DFT results

formula  symmetry  case  expt.  functional  remark  highest phonon wavenumber at q = 0 (without LO–TO splitting) [cm^-1]
TaAs2  I4/mmm  -  TaAs2 (C2/m): highest zone-centre phonon = 286 cm⁻¹ (by Raman scattering, on a single crystal)  PBE+D3(BJ)  without LO-TO splitting  227
BaIn2  P4/nmm  -4.5% uniaxial strain along [110]  -  GGA-PBEsol  without LO-TO splitting  137